Calculated properties

Calculations on ZrSiN2O (space group Cc, no. 9) with PBEsol yield an elastic Debye temperature θD of 493.1 K.
With r2SCAN+D3(BJ)-ATM, we obtain for Fr5CuO2Te (space group P4/mmm, no. 123) (-3% (110) biaxial strain) an atomic volume of 38.4 Å³ per atom.
Calculations on NaLiSnF6 (space group P312, no. 149) with DD-r2SCANH yield a calculated energy band gap of 11.80 eV.
With SevenNet-l3i5 (machine-learned potential), we obtain for Ni3B (space group R-3c, no. 167) (at the lattice parameters of Ni3C) a lowest zone-centre optic mode frequency (negative when imaginary) of 114.2 cm-1.
With MS-PBEl, we obtain for delafossite CuAlO2 (space group R-3m, no. 166) (-2% strain applied along the [0001] axis) an atomic volume of 10.0 Å³ per atom. Measurements on unstrained CuAlO2 (R-3m) find a volume of 10.04 Å³/atom (diffraction).
With PBEsol+D3, we obtain for NaLiCd2I6 (space group Cm) a CBM effective mass of 0.30 m_e.
With HSE06, we obtain for Ba3CaAu (space group Pm-3m, no. 221) a N(E) within ~0.2 eV of EF of 0.782 states/eV per atom.
Calculations on KSnFI2 (space group P21/m, no. 11) (-3% (001) biaxial strain) with SevenNet-l3i5+D3(BJ) (machine-learned potential) yield a lowest zone-centre optic mode frequency (negative when imaginary) of 22.00 cm-1.
Calculations on rock-salt CdSe (-2% (001) biaxial strain) with r2SCAN yield an atomic volume of 22.5 Å³ per atom. In experiments on unstrained CdSe (P63mc), the volume is 28.05 Å³/atom (diffraction).
With sX-LDA, we obtain for Xe (space group P63/mmc, no. 194) a calculated lowest direct bandgap of 6.825 eV. In the lab, Xe (fcc, Fm-3m) shows a band gap of 9.3 eV.
Calculations on Sc2O (space group P63mc, no. 186) with r2SCAN (remark: doubtful) yield a phonon-limited basal-plane resistivity at 300 K of 118.7 μΩ cm, a c-axis ρe-ph at 300 K of 150.6 μΩ cm, an e-ph coupling constant of 0.979 and an electron mean free path λ (300 K) of 1.257 nm.
With PET-OMAD-S (machine-learned potential), we obtain for TaV2C2 (space group R-3m, no. 166) (remark: without LO-TO splitting) a highest Γ-point phonon frequency of 664 cm-1.
With r2SCAN, we obtain for Zr3In (space group Pmmm, no. 47) (remark: doubtful) a mean magnitude of the group velocity on the Fermi surface of 2.588 10⁵ m/s.
With PBEsol, we obtain for damiaoite (PtIn2) (+0.75% strain applied along the [110] axis) an atomic volume of 21.6 Å³ per atom. In experiments on unstrained PtIn2 (Fm-3m), the volume is 21.37 Å³/atom (diffraction).
With PBE0, we obtain for Li2SnGeSe3S (space group Cm, no. 8) (-1.6% (100) biaxial strain) a calculated lowest direct bandgap of 3.124 eV.
With PBEsol, we obtain for Ag2Ga2SeSTe2 (space group C2) (-0.5% biaxial strain in the (001) plane) a calculated lowest direct bandgap of 0.494 eV.
Calculations on LiLaSe2 (space group P-3m1, no. 164) with B3LYP yield a calculated energy band gap of 3.05 eV.
With r2SCAN, we obtain for KCdSbCl6 (space group P312, no. 149) a static relative permittivity of 12.3.
Calculations on Pt3TeS5 (space group Cm) (-1.5% uniaxial strain along [010]) with r2SCAN+D3(BJ) (remark: doubtful: the gap is so narrow that the bands may be crossed or inverted) yield a calculated energy band gap of 0.07 eV.
With r2SCAN, we obtain for BaZn2Si (space group R-3m, no. 166) (at the lattice parameters of BaCu2Si) a resistivity ρ at 300 K of 35.2 μΩ cm.
With PBEsol, we obtain for CaTiTeO6 (space group P312, no. 149) an orientationally averaged effective hole mass (harmonic average) of 5.505 m_e, an isotropic shear modulus μ (Hill approximation) of 50.03 GPa, an aggregate Young's modulus Y (VRH) of 129.7 GPa, a second-order elastic constant C11 of 238.5 GPa and a second-order elastic constant C12 of 118.2 GPa.
Calculations on MoRu3Al2 (space group P4/mmm, no. 123) with r2SCAN yield a unit-cell parameter a of 3.011 Å, a cell length c of 9.115 Å, a volumetric mass density of 9.106 g/cc, a mean nearest-neighbor separation of 2.598 Å and an average distance from Ru to its 13 nearest neighbors of 2.767 Å.
With PET-OMat-S (machine-learned potential), we obtain for IrAl5 (space group Pmmm, no. 47) a lowest zone-centre optic mode frequency (negative when imaginary) of 108.3 cm-1.
Calculations on Rb2La2SSe3 (space group P3m1, no. 156) with r2SCAN yield a static relative permittivity of 11.7.